Relaxed structures from a DFT study of interstitial Co in HfZrO4 (Cmmm)

They can include metastable forms and reference structures, such as a clean host or a free molecule. Learned potentials proposed many of the starting structures, and made any amorphous part.

A periodic cell (CoHf24O96Zr24, charge +3), relaxed in r2SCAN:
145
Lattice="-13.71 0 0 -6.855 -6.8707 9.7154 -6.855 6.8707 9.7154" pbc="T T T"
Hf -13.664 0 0.014
O -8.937 0.001 0.011
O -2.056 0.025 0.082
Zr -10.3 -0.015 1.64
Zr -3.455 -0.053 1.653
O -15.814 0.006 3.203
Hf -13.708 0.042 3.235
O -11.633 -0.006 3.244
O -8.939 0.024 3.238
O -4.779 -0.026 3.242
Hf -6.861 0.012 3.266
O -10.265 -2.129 4.838
O -13.727 -1.308 4.838
Zr -13.707 -3.41 4.862
Zr -6.848 -3.424 4.876
O -17.132 -2.123 4.859
O -6.86 -1.314 4.859
Zr -17.145 -0.012 4.877
Zr -10.285 -0.026 4.862
O -6.839 1.336 4.863
O -13.652 1.36 4.892
O -10.354 2.104 4.867
O -3.456 2.097 4.858
O -15.081 3.409 6.394
Hf -10.222 3.37 6.444
O -15.056 -3.453 6.468
Hf -17.141 -3.445 6.484
O -12.367 -3.408 6.483
Hf -10.292 -3.402 6.457
O -8.209 -3.437 6.466
O -5.515 -3.437 6.488
O -15.783 0.001 6.466
Hf -13.7 -0.034 6.457
O -11.625 -0.028 6.483
O -8.937 0.017 6.468
Hf -6.851 0.009 6.484
O -4.767 0 6.488
Hf -17.183 3.434 6.462
O -8.201 3.434 6.466
O -5.518 3.453 6.49
O -12.338 3.746 6.729
O -6.921 -5.556 8.096
O -13.704 -5.549 8.096
O -17.134 -4.772 8.096
O -10.286 -4.743 8.096
Zr -13.724 -3.422 8.096
Zr -6.874 -3.427 8.096
O -17.122 -2.12 8.096
O -10.267 -2.112 8.096
O -13.725 -1.324 8.096
O -6.871 -1.317 8.096
Zr -17.118 -0.01 8.096
Zr -10.268 -0.014 8.096
O -13.706 1.307 8.096
O -6.858 1.335 8.096
O -17.072 2.12 8.096
O -10.288 2.113 8.096
Zr -14.009 3.292 8.096
Zr -6.864 3.439 8.096
O -17.085 4.746 8.096
O -10.162 4.775 8.096
Co -11.996 5.153 8.096
O -13.831 5.531 8.096
O -6.907 5.559 8.096
O -12.338 3.746 9.463
O -11.654 6.56 9.463
Hf -13.77 -6.805 9.748
O -15.056 -3.454 9.725
O -19.225 -3.437 9.704
Hf -17.141 -3.446 9.708
O -12.367 -3.408 9.709
Hf -10.292 -3.402 9.734
O -8.209 -3.437 9.726
O -18.477 0 9.704
O -15.783 0.001 9.726
Hf -13.7 -0.034 9.734
O -11.625 -0.028 9.709
O -8.936 0.017 9.724
Hf -6.851 0.009 9.708
Hf -17.182 3.434 9.73
Hf -10.222 3.37 9.748
O -8.201 3.434 9.726
O -19.228 3.453 9.703
O -18.474 6.852 9.702
O -15.081 3.408 9.797
O -20.537 -5.534 11.334
O -13.638 -5.541 11.325
O -17.153 -4.772 11.329
O -10.341 -4.796 11.3
Zr -20.558 -3.424 11.315
Zr -13.707 -3.41 11.33
O -17.132 -2.123 11.333
O -20.57 -1.314 11.333
Zr -17.144 -0.012 11.316
Zr -10.285 -0.026 11.33
O -20.55 1.335 11.328
O -13.651 1.36 11.3
O -17.165 2.097 11.334
O -10.354 2.104 11.324
O -10.283 4.732 11.333
O -13.71 5.574 11.333
O -10.266 -2.129 11.354
O -13.727 -1.308 11.354
Zr -20.548 3.45 11.356
Zr -13.682 3.487 11.368
O -17.149 4.742 11.352
O -20.553 5.562 11.352
O -19.213 -3.41 12.95
Hf -17.131 -3.448 12.926
O -12.359 -3.43 12.947
Hf -20.571 0.012 12.926
O -18.489 -0.026 12.949
O -11.633 -0.006 12.947
O -15.034 3.428 12.919
O -15.054 -3.46 12.954
Hf -10.285 -3.479 12.957
O -21.889 -3.442 12.989
O -22.648 0.024 12.955
O -15.813 0.006 12.989
Hf -13.707 0.042 12.957
O -21.909 3.411 12.953
O -19.214 3.44 12.96
Hf -17.14 3.392 12.951
Hf -10.276 3.422 12.982
O -12.358 3.461 12.958
Zr -20.537 -3.384 14.539
Zr -17.165 -0.052 14.539
Zr -13.693 -3.421 14.552
O -17.138 -2.139 14.575
O -10.294 -2.128 14.556
O -20.564 -1.297 14.574
O -13.697 -1.308 14.556
Zr -10.3 -0.015 14.552
O -20.494 1.331 14.583
O -13.683 1.337 14.573
O -17.197 2.075 14.608
O -10.298 2.099 14.579
O -15.766 0.026 16.11
O -22.646 0.001 16.182
Hf -13.665 0 16.177
O -11.619 -0.019 16.205
Hf -20.625 0.065 16.159
O -18.509 -0.311 16.444
Zr -23.983 -0.005 17.811
Zr -16.838 0.143 17.812

A periodic cell (CoHf24O96Zr24, charge +1, atomic moments summing to 2 μB), relaxed in r2SCAN with forces of up to 0.11 eV/Å left:
145
Lattice="-13.71 0 0 -6.855 -6.8707 9.7154 -6.855 6.8707 9.7154" pbc="T T T"
Hf -13.672 0.002 0.011
O -2.047 0.04 0.066
Zr -10.296 0 1.63
Zr -3.461 -0.011 1.628
O -15.8 0.004 3.225
Hf -13.715 0.012 3.234
O -11.634 0.002 3.247
O -8.94 0.006 3.238
Hf -6.863 -0.004 3.25
O -4.782 -0.011 3.241
O -10.275 -2.112 4.847
O -13.717 -1.324 4.848
Zr -13.706 -3.433 4.859
Zr -6.853 -3.432 4.858
O -17.133 -2.114 4.861
O -6.859 -1.322 4.861
Zr -10.286 -0.003 4.859
Zr -3.429 -0.004 4.858
O -13.684 1.328 4.871
O -6.847 1.323 4.855
O -10.303 2.114 4.857
O -3.453 2.105 4.853
O -15.089 3.394 6.411
Hf -17.137 -3.44 6.479
O -15.054 -3.445 6.475
O -12.361 -3.429 6.479
Hf -10.281 -3.407 6.465
O -8.2 -3.432 6.47
O -5.51 -3.438 6.479
O -15.791 -0.003 6.471
Hf -13.71 -0.028 6.465
O -11.63 -0.007 6.479
O -8.938 0.01 6.475
Hf -6.854 0.004 6.479
O -4.772 0.002 6.479
Hf -17.174 3.433 6.466
Hf -10.261 3.409 6.462
O -8.196 3.405 6.452
O -5.521 3.441 6.491
O -12.378 3.551 6.566
O -13.69 -5.553 8.096
O -6.876 -5.552 8.096
O -17.133 -4.763 8.096
O -10.26 -4.728 8.096
Zr -13.711 -3.438 8.096
Zr -6.855 -3.43 8.096
O -17.133 -2.115 8.096
O -10.283 -2.102 8.096
O -13.708 -1.334 8.096
O -6.859 -1.32 8.096
Zr -17.137 -0.005 8.096
Zr -10.28 0.003 8.096
O -13.731 1.292 8.096
O -6.859 1.327 8.096
O -17.116 2.117 8.096
O -10.302 2.117 8.096
Zr -13.927 3.333 8.095
Zr -6.888 3.437 8.096
O -17.11 4.752 8.096
O -10.046 4.765 8.094
Co -11.997 5.161 8.107
O -13.951 5.54 8.095
O -6.882 5.554 8.096
O -12.378 3.552 9.628
O -11.613 6.754 9.628
O -15.796 -6.839 9.74
Hf -13.731 -6.846 9.729
O -19.22 -3.438 9.713
Hf -17.137 -3.44 9.713
O -15.053 -3.445 9.717
O -12.361 -3.429 9.713
Hf -10.281 -3.407 9.727
O -8.2 -3.432 9.721
O -18.482 0.003 9.713
O -15.791 -0.004 9.721
Hf -13.71 -0.029 9.726
O -11.63 -0.007 9.713
O -8.938 0.01 9.717
Hf -6.854 0.004 9.713
O -19.231 3.442 9.701
Hf -17.174 3.434 9.726
Hf -10.26 3.41 9.73
O -8.195 3.405 9.739
O -15.089 3.395 9.78
O -20.539 -5.541 11.339
O -13.69 -5.55 11.335
O -17.145 -4.759 11.337
O -10.308 -4.764 11.321
Zr -20.563 -3.432 11.334
Zr -13.706 -3.433 11.332
O -17.133 -2.114 11.331
O -10.274 -2.112 11.345
O -20.568 -1.322 11.331
O -13.717 -1.324 11.345
Zr -17.138 -0.004 11.334
Zr -10.286 -0.002 11.333
O -20.557 1.323 11.336
O -13.683 1.328 11.321
O -17.162 2.105 11.338
O -10.302 2.114 11.334
Zr -20.551 3.436 11.346
Zr -13.676 3.446 11.342
O -17.152 4.757 11.34
O -10.28 4.752 11.331
O -20.549 5.549 11.34
O -13.712 5.554 11.331
Hf -17.129 -3.431 12.941
O -12.358 -3.437 12.944
Hf -20.573 -0.004 12.941
O -11.633 0.002 12.944
Hf -17.131 3.423 12.949
O -15.046 3.43 12.939
O -21.901 -3.44 12.968
O -19.21 -3.424 12.951
O -15.051 -3.441 12.953
Hf -10.276 -3.448 12.958
O -22.65 0.006 12.954
O -18.491 -0.011 12.951
O -15.8 0.005 12.968
Hf -13.716 0.012 12.958
O -21.907 3.429 12.954
O -19.213 3.434 12.963
O -12.355 3.447 12.956
Hf -10.274 3.44 12.966
Zr -20.53 -3.424 14.565
Zr -13.695 -3.435 14.562
O -17.136 -2.119 14.577
O -10.297 -2.114 14.567
O -20.565 -1.316 14.576
O -13.693 -1.322 14.567
Zr -17.172 -0.011 14.565
Zr -10.296 0 14.562
O -20.545 1.321 14.572
O -13.684 1.33 14.568
O -17.163 2.107 14.586
O -10.29 2.112 14.571
O -15.757 0.04 16.126
O -22.65 0.032 16.167
Hf -20.585 0.026 16.177
Hf -13.672 0.002 16.181
O -11.615 -0.006 16.206
O -18.468 -0.114 16.281
Zr -23.956 -0.002 17.811
Zr -16.916 0.102 17.811
O -25.325 -0.006 19.416

A periodic cell (CoHf24O96Zr24, charge -1), relaxed in r2SCAN with forces of up to 0.15 eV/Å left:
145
Lattice="-13.71 0 0 -6.855 -6.8707 9.7154 -6.855 6.8707 9.7154" pbc="T T T"
O -2.075 0.016 0.026
Zr -10.279 -0.031 1.619
Zr -3.438 -0.005 1.631
O -15.793 0.014 3.243
O -11.628 0 3.235
O -8.937 -0.016 3.238
Hf -6.857 -0.004 3.231
O -4.775 -0.003 3.246
Hf -13.712 0.065 3.269
O -10.259 2.078 4.82
Zr -13.703 -3.417 4.862
Zr -6.857 -3.439 4.865
O -10.283 -2.139 4.852
O -3.429 -2.111 4.851
O -13.709 -1.303 4.854
O -6.855 -1.325 4.855
Zr -17.134 0.003 4.864
Zr -10.291 -0.026 4.855
O -6.843 1.321 4.858
O -13.703 1.356 4.87
O -17.135 2.112 4.864
Hf -10.201 3.415 6.41
Hf -10.276 -3.455 6.476
Hf -17.139 -3.433 6.468
O -15.061 -3.428 6.464
O -12.354 -3.429 6.474
O -8.195 -3.437 6.484
O -5.51 -3.431 6.483
O -15.797 -0.005 6.477
Hf -13.713 0.037 6.472
O -11.63 -0.003 6.478
O -8.933 -0.01 6.463
Hf -6.853 0.003 6.468
O -4.774 -0.006 6.48
O -12.302 3.137 6.546
Hf -17.114 3.44 6.475
O -8.145 3.449 6.474
O -5.486 3.444 6.476
O -15.05 3.457 6.47
O -13.74 -5.554 8.058
O -6.866 -5.545 8.096
O -17.14 -4.765 8.081
O -10.259 -4.757 8.102
Zr -13.712 -3.449 8.079
Zr -6.848 -3.433 8.118
O -17.131 -2.114 8.091
O -10.268 -2.117 8.092
O -13.716 -1.331 8.09
O -6.863 -1.319 8.088
Zr -17.133 -0.001 8.1
Zr -10.278 0.003 8.084
O -13.769 1.294 8.118
O -6.856 1.33 8.082
O -17.129 2.111 8.095
O -10.205 2.104 8.092
Zr -13.729 3.426 8.114
Zr -6.834 3.444 8.097
O -17.138 4.754 8.106
O -10.291 4.762 8.132
O -6.857 5.558 8.107
O -13.741 5.558 8.189
Hf -20.565 -6.853 9.732
O -15.804 -6.869 9.712
Hf -13.721 -6.811 9.705
O -11.629 -6.842 9.725
O -19.207 -3.426 9.721
Hf -17.125 -3.446 9.698
O -15.038 -3.446 9.713
O -12.345 -3.449 9.691
Hf -10.261 -3.43 9.716
O -8.182 -3.422 9.738
O -18.493 -0.005 9.708
O -15.811 -0.02 9.733
Hf -13.729 -0.013 9.707
O -11.643 0.008 9.69
O -8.95 -0.007 9.716
Hf -6.868 0.008 9.7
Hf -17.134 3.425 9.725
O -12.359 3.388 9.749
Hf -10.285 3.399 9.705
O -19.214 3.455 9.722
O -8.197 3.467 9.708
O -18.492 6.857 9.722
O -15.075 3.425 9.758
O -20.542 -5.518 11.338
O -17.122 -4.79 11.291
O -10.268 -4.756 11.335
Zr -13.667 -3.431 11.329
O -17.115 -2.131 11.318
O -10.272 -2.11 11.338
O -20.575 -1.287 11.325
O -13.718 -1.326 11.344
Zr -17.165 -0.022 11.345
Zr -10.319 0 11.324
O -13.724 1.315 11.336
O -20.58 1.369 11.272
O -17.162 2.089 11.336
O -10.294 2.113 11.334
Zr -13.711 3.442 11.335
Zr -20.574 3.482 11.329
O -10.28 4.755 11.332
O -13.71 5.558 11.33
O -13.696 -5.54 11.351
Zr -20.548 -3.396 11.386
O -17.14 4.736 11.353
O -20.571 5.578 11.351
Hf -17.081 -3.49 12.912
O -15 -3.499 12.921
O -12.325 -3.427 12.949
O -11.659 -0.006 12.948
O -22.701 0.104 12.913
Hf -20.614 0.095 12.915
Hf -10.284 3.434 12.947
O -21.875 -3.446 12.972
O -19.166 -3.377 12.978
Hf -10.225 -3.443 12.958
O -18.518 -0.04 12.975
O -15.821 0.021 12.958
Hf -13.742 0.009 12.952
O -21.912 3.434 12.957
O -19.221 3.429 12.951
Hf -17.139 3.385 12.968
O -15.061 3.42 12.965
O -12.364 3.435 12.963
O -16.884 -2.162 14.438
O -20.854 -1.248 14.389
Zr -13.67 -3.434 14.555
O -10.279 -2.109 14.565
O -13.716 -1.323 14.567
Zr -17.172 -0.094 14.584
Zr -10.309 -0.004 14.551
O -20.555 1.345 14.577
O -13.724 1.322 14.581
O -17.149 2.069 14.59
O -10.297 2.113 14.576
Zr -20.455 -3.282 14.651
Hf -20.653 -0.082 16.127
O -22.701 -0.024 16.193
O -18.527 -0.001 16.235
O -15.813 -0.032 16.195
Hf -13.727 -0.008 16.193
O -11.652 -0.001 16.186
Co -18.932 -1.892 16.647
Zr -24.018 -0.006 17.814
Zr -17.111 0.01 17.844

A periodic cell (CoHf24O96Zr24, atomic moments summing to 1.1 μB), relaxed in r2SCAN with forces of up to 0.14 eV/Å left:
145
Lattice="-13.71 0 0 -6.855 -6.8707 9.7154 -6.855 6.8707 9.7154" pbc="T T T"
O -11.649 -0.003 0.009
Hf -0.009 0.005 0.01
Zr -10.304 0.002 1.635
Zr -3.459 0 1.638
O -15.807 -0.008 3.237
Hf -13.727 -0.012 3.248
O -8.95 -0.017 3.247
O -11.644 -0.003 3.258
Hf -6.871 0.008 3.267
O -4.786 0.003 3.255
O -13.745 1.301 4.848
O -10.228 2.079 4.824
Zr -13.722 3.404 4.845
Zr -13.716 -3.44 4.872
Zr -6.858 -3.43 4.855
O -10.284 -2.126 4.867
O -3.432 -2.11 4.86
O -13.715 -1.326 4.872
O -6.866 -1.317 4.877
Zr -17.137 0.003 4.867
Zr -10.29 -0.033 4.864
O -6.854 1.336 4.875
O -17.134 2.118 4.864
Hf -10.284 -3.454 6.48
Hf -17.143 -3.427 6.482
O -15.063 -3.425 6.49
O -12.361 -3.431 6.485
O -8.206 -3.437 6.48
O -5.514 -3.433 6.48
O -15.796 0.001 6.483
Hf -13.714 0.024 6.492
O -11.627 0.011 6.489
O -8.941 0.006 6.488
Hf -6.855 0.01 6.491
O -4.776 0.003 6.483
O -12.296 3.187 6.485
Hf -10.156 3.276 6.487
Hf -17.123 3.445 6.484
O -8.142 3.414 6.489
O -15.053 3.452 6.477
O -5.487 3.453 6.48
O -10.329 4.731 8.038
O -13.719 -5.513 8.12
O -6.873 -5.547 8.104
O -17.147 -4.754 8.096
O -10.287 -4.773 8.103
Zr -13.71 -3.408 8.101
Zr -6.859 -3.434 8.097
O -17.142 -2.109 8.103
O -10.283 -2.129 8.099
O -13.707 -1.3 8.109
O -6.861 -1.321 8.1
Zr -17.135 0.006 8.1
Zr -10.284 -0.034 8.113
O -6.848 1.326 8.111
O -13.726 1.354 8.098
O -17.142 2.117 8.096
O -10.218 2.077 8.147
Zr -6.803 3.44 8.119
Zr -13.678 3.541 8.064
O -17.138 4.766 8.109
O -6.857 5.552 8.1
O -13.929 5.612 8.275
O -11.643 -6.869 9.714
O -19.221 -3.433 9.714
Hf -17.141 -3.435 9.715
O -15.06 -3.424 9.722
O -12.367 -3.43 9.726
Hf -10.286 -3.441 9.727
O -8.206 -3.437 9.717
Hf -20.564 -0.009 9.727
O -18.485 -0.002 9.718
O -15.795 0.009 9.721
O -11.628 0.005 9.723
O -8.933 -0.025 9.726
Hf -13.714 0.055 9.707
O -19.204 3.44 9.737
Hf -17.109 3.433 9.718
O -15.046 3.422 9.711
O -12.351 3.469 9.705
Hf -10.277 3.45 9.721
O -8.191 3.468 9.71
O -8.954 6.851 9.725
O -15.83 -6.788 9.755
Hf -13.738 -6.791 9.769
O -20.579 -5.551 11.339
O -17.143 -4.753 11.343
O -10.291 -4.762 11.339
Zr -20.562 -3.427 11.338
Zr -13.721 -3.394 11.342
O -17.14 -2.111 11.339
O -10.283 -2.113 11.336
O -20.56 -1.313 11.35
O -13.714 -1.296 11.332
Zr -17.146 0.002 11.332
Zr -10.277 0.002 11.337
O -20.571 1.337 11.321
O -13.703 1.348 11.344
O -17.131 2.114 11.339
O -10.278 2.119 11.329
Zr -20.569 3.446 11.344
Zr -13.71 3.464 11.314
O -17.133 4.761 11.337
O -10.284 4.762 11.34
O -20.57 5.548 11.336
O -13.729 -5.504 11.404
O -13.716 5.577 11.356
O -19.212 -3.474 12.937
O -21.918 -3.441 12.939
Hf -17.137 -3.443 12.945
O -15.788 0.001 12.948
Hf -13.71 0.015 12.949
O -11.633 0.006 12.95
Hf -17.136 3.434 12.949
O -15.054 3.449 12.949
O -15.053 -3.399 12.972
O -12.356 -3.415 12.951
Hf -10.275 -3.432 12.958
O -22.653 0.005 12.967
O -18.48 0.027 12.958
Hf -20.572 0.056 12.963
O -21.915 3.436 12.96
O -19.22 3.429 12.964
O -12.367 3.446 12.954
Hf -10.288 3.436 12.959
O -20.521 -1.322 14.501
Zr -13.673 -3.424 14.567
O -17.143 -2.137 14.607
O -10.285 -2.107 14.572
O -13.707 -1.312 14.575
Zr -17.108 0.013 14.561
Zr -10.312 0.004 14.576
O -20.599 1.326 14.605
O -13.72 1.33 14.578
O -17.123 2.112 14.572
O -10.29 2.116 14.578
Co -18.977 -1.818 15.74
O -22.692 -0.022 16.195
O -15.8 -0.007 16.202
Hf -13.716 0.004 16.197
O -11.645 0.01 16.206
O -18.514 0.051 16.19
Hf -20.652 -0.012 16.27
Zr -24.008 0.004 17.836
Zr -17.119 -0.004 17.837

A periodic cell (CoHf24O96Zr24, charge +2, atomic moments summing to 2.9 μB), relaxed in r2SCAN:
145
Lattice="-13.71 0 0 -6.855 -6.8707 9.7154 -6.855 6.8707 9.7154" pbc="T T T"
Hf -13.666 -0.005 0.012
O -2.051 0.027 0.074
Zr -10.304 -0.004 1.638
Zr -3.475 -0.031 1.628
O -15.812 0.003 3.215
Hf -13.723 0.028 3.232
O -11.639 -0.002 3.246
O -8.94 0.004 3.237
O -4.782 -0.018 3.245
Hf -6.863 -0.006 3.263
O -10.274 -2.119 4.841
O -13.717 -1.316 4.841
O -10.315 2.102 4.845
Zr -13.707 -3.416 4.856
Zr -6.855 -3.432 4.868
O -17.136 -2.115 4.863
O -6.857 -1.321 4.863
Zr -17.138 -0.005 4.869
Zr -10.286 -0.019 4.856
O -13.674 1.341 4.878
O -6.846 1.327 4.857
O -3.454 2.104 4.858
O -15.087 3.407 6.403
Hf -10.232 3.355 6.442
Hf -17.142 -3.44 6.481
O -15.054 -3.442 6.469
O -12.367 -3.426 6.478
Hf -10.291 -3.402 6.459
O -8.21 -3.429 6.469
O -5.511 -3.441 6.486
O -15.783 -0.007 6.469
Hf -13.701 -0.034 6.459
O -11.626 -0.01 6.478
O -8.938 0.007 6.468
Hf -6.85 0.004 6.481
O -4.771 0.005 6.486
Hf -17.181 3.44 6.464
O -8.194 3.415 6.456
O -5.522 3.445 6.491
O -12.367 3.581 6.623
O -6.907 -5.557 8.096
O -13.713 -5.539 8.096
O -17.13 -4.765 8.096
O -10.252 -4.728 8.096
Zr -13.721 -3.422 8.096
Zr -6.867 -3.433 8.096
O -17.127 -2.116 8.096
O -10.284 -2.106 8.096
O -13.708 -1.33 8.096
O -6.866 -1.319 8.096
Zr -17.125 -0.002 8.096
Zr -10.272 -0.014 8.096
O -13.74 1.292 8.096
O -6.862 1.329 8.096
O -17.085 2.122 8.096
O -10.28 2.103 8.096
Zr -13.979 3.291 8.096
Zr -6.877 3.437 8.096
O -17.099 4.752 8.096
O -10.122 4.766 8.096
Co -11.996 5.153 8.096
O -13.87 5.54 8.096
O -6.893 5.554 8.096
O -12.367 3.579 9.571
O -11.625 6.725 9.57
O -15.799 -6.85 9.736
Hf -13.761 -6.79 9.75
O -19.221 -3.44 9.707
Hf -17.142 -3.439 9.711
O -15.054 -3.443 9.724
O -12.367 -3.426 9.714
Hf -10.291 -3.402 9.733
O -8.209 -3.429 9.724
Hf -20.56 0.003 9.711
O -18.481 0.005 9.706
O -15.783 -0.007 9.724
Hf -13.701 -0.034 9.733
O -11.626 -0.01 9.714
O -8.938 0.007 9.724
O -19.232 3.445 9.702
Hf -17.181 3.44 9.728
Hf -10.232 3.354 9.75
O -8.194 3.415 9.736
O -18.47 6.861 9.702
O -15.087 3.408 9.79
O -20.538 -5.54 11.335
O -13.677 -5.538 11.347
O -17.146 -4.763 11.335
O -10.319 -4.777 11.314
Zr -20.565 -3.431 11.324
Zr -13.706 -3.417 11.336
O -17.136 -2.115 11.329
O -20.567 -1.321 11.33
Zr -17.137 -0.004 11.324
Zr -10.286 -0.019 11.336
O -20.556 1.327 11.335
O -13.673 1.341 11.313
O -17.164 2.104 11.335
O -10.315 2.101 11.347
Zr -13.661 3.465 11.343
O -10.293 4.736 11.322
O -17.154 4.753 11.347
O -20.548 5.553 11.346
O -13.7 5.57 11.322
O -10.275 -2.119 11.351
O -13.717 -1.317 11.351
Zr -20.544 3.439 11.354
O -19.21 -3.419 12.948
Hf -17.129 -3.43 12.929
O -12.354 -3.434 12.946
Hf -20.573 -0.006 12.929
O -18.492 -0.018 12.947
O -11.639 -0.002 12.945
Hf -17.124 3.407 12.947
O -15.035 3.431 12.93
Hf -10.269 -3.464 12.96
O -21.89 -3.439 12.977
O -15.052 -3.439 12.956
O -22.65 0.003 12.956
O -15.812 0.004 12.977
Hf -13.724 0.028 12.96
O -21.907 3.432 12.952
O -19.209 3.437 12.962
Hf -10.274 3.441 12.979
O -12.355 3.452 12.96
Zr -20.517 -3.405 14.565
Zr -13.689 -3.432 14.554
O -17.147 -2.135 14.586
O -10.299 -2.118 14.561
O -20.555 -1.301 14.586
O -13.693 -1.318 14.561
Zr -17.186 -0.03 14.565
Zr -10.304 -0.004 14.554
O -20.533 1.334 14.561
O -13.684 1.331 14.573
O -17.174 2.094 14.594
O -10.291 2.107 14.573
O -15.76 0.028 16.118
O -22.654 0.021 16.172
Hf -13.666 -0.005 16.18
O -11.615 -0.01 16.206
Hf -20.615 0.081 16.158
O -18.48 -0.143 16.336
Zr -23.97 -0.002 17.811
Zr -16.869 0.144 17.811

A periodic cell (CoHf24O96Zr24, charge +4, atomic moments summing to 1 μB), relaxed in r2SCAN with forces of up to 0.10 eV/Å left:
145
Lattice="-13.71 0 0 -6.855 -6.8707 9.7154 -6.855 6.8707 9.7154" pbc="T T T"
Hf -13.661 -0.002 0.017
O -8.944 -0.002 0.007
O -2.06 0.015 0.086
Zr -10.304 -0.015 1.648
Zr -3.427 -0.057 1.688
O -15.807 0.007 3.215
Hf -13.698 0.048 3.237
O -11.631 -0.007 3.248
O -8.935 0.024 3.236
O -4.776 -0.029 3.248
Hf -6.856 0.012 3.275
O -10.267 -2.131 4.837
O -13.725 -1.305 4.837
Zr -13.714 -3.402 4.862
Zr -6.845 -3.423 4.89
O -17.131 -2.123 4.864
O -6.861 -1.312 4.863
Zr -17.148 -0.012 4.891
Zr -10.278 -0.033 4.862
O -6.839 1.338 4.865
O -13.645 1.368 4.899
O -10.358 2.101 4.861
O -3.455 2.097 4.858
Hf -10.194 3.35 6.429
O -15.077 3.42 6.39
O -15.055 -3.46 6.469
Hf -17.142 -3.445 6.489
O -12.371 -3.405 6.48
Hf -10.298 -3.397 6.455
O -8.216 -3.44 6.467
O -5.516 -3.439 6.493
O -15.777 0.005 6.467
Hf -13.695 -0.038 6.455
O -11.622 -0.03 6.48
O -8.938 0.024 6.469
Hf -6.851 0.009 6.489
O -4.767 0.003 6.494
Hf -17.187 3.437 6.46
O -8.193 3.438 6.47
O -5.518 3.458 6.486
O -12.321 3.792 6.771
O -6.94 -5.561 8.096
O -13.697 -5.55 8.097
O -17.136 -4.775 8.096
O -10.304 -4.75 8.096
Zr -13.723 -3.415 8.096
Zr -6.882 -3.427 8.095
O -17.117 -2.119 8.096
O -10.268 -2.115 8.096
O -13.724 -1.321 8.096
O -6.875 -1.317 8.096
Zr -17.111 -0.008 8.097
Zr -10.27 -0.021 8.096
O -13.688 1.314 8.097
O -6.856 1.339 8.096
O -17.053 2.125 8.096
O -10.296 2.114 8.095
Zr -14.049 3.274 8.098
Zr -6.846 3.44 8.097
O -17.081 4.747 8.097
O -10.182 4.781 8.097
Co -11.996 5.153 8.096
O -13.811 5.526 8.096
O -6.912 5.559 8.096
O -12.325 3.787 9.427
O -11.671 6.514 9.422
O -15.055 -3.46 9.723
O -19.226 -3.439 9.699
Hf -17.142 -3.445 9.703
O -12.371 -3.405 9.713
Hf -10.298 -3.398 9.737
O -8.215 -3.44 9.725
O -18.477 0.004 9.7
O -15.777 0.005 9.726
Hf -13.695 -0.038 9.738
O -11.622 -0.031 9.712
O -8.938 0.025 9.723
Hf -6.851 0.009 9.704
Hf -17.188 3.436 9.733
O -8.195 3.437 9.722
O -19.229 3.458 9.707
O -18.475 6.847 9.707
Hf -13.799 -6.785 9.763
Hf -10.197 3.347 9.763
O -15.08 3.419 9.804
O -20.538 -5.533 11.335
O -13.634 -5.536 11.331
O -17.154 -4.773 11.327
O -10.348 -4.804 11.294
Zr -20.555 -3.423 11.302
Zr -13.715 -3.402 11.33
O -17.131 -2.123 11.329
O -20.571 -1.313 11.329
Zr -17.147 -0.013 11.303
Zr -10.278 -0.034 11.33
O -20.549 1.337 11.327
O -13.644 1.368 11.294
O -17.165 2.097 11.335
O -10.358 2.1 11.332
O -10.288 4.727 11.328
O -13.707 5.579 11.329
O -10.268 -2.131 11.355
O -13.725 -1.305 11.356
Zr -20.545 3.45 11.364
Zr -13.708 3.492 11.402
O -17.149 4.742 11.359
O -20.555 5.564 11.358
O -19.217 -3.407 12.944
Hf -17.137 -3.447 12.918
O -12.362 -3.429 12.945
Hf -20.566 0.011 12.917
O -18.486 -0.03 12.944
O -11.631 -0.007 12.945
O -15.04 3.427 12.93
O -15.058 -3.459 12.957
Hf -10.295 -3.484 12.955
O -21.896 -3.443 12.977
O -22.645 0.022 12.956
O -15.807 0.008 12.979
Hf -13.698 0.048 12.955
O -21.913 3.414 12.951
O -19.216 3.442 12.963
Hf -17.149 3.387 12.953
Hf -10.281 3.425 12.991
O -12.361 3.465 12.964
Zr -20.566 -3.379 14.504
Zr -13.689 -3.421 14.544
O -10.293 -2.129 14.55
O -13.698 -1.307 14.549
Zr -17.14 -0.057 14.506
Zr -10.302 -0.015 14.544
O -17.141 -2.144 14.579
O -20.56 -1.292 14.58
O -20.49 1.335 14.576
O -13.682 1.338 14.573
O -17.204 2.067 14.614
O -10.298 2.098 14.58
O -15.768 0.017 16.103
Hf -20.651 0.088 16.145
O -22.653 -0.001 16.186
Hf -13.659 -0.001 16.175
O -11.619 -0.023 16.201
O -18.523 -0.352 16.482
Zr -24.002 -0.005 17.811
Zr -16.798 0.161 17.809
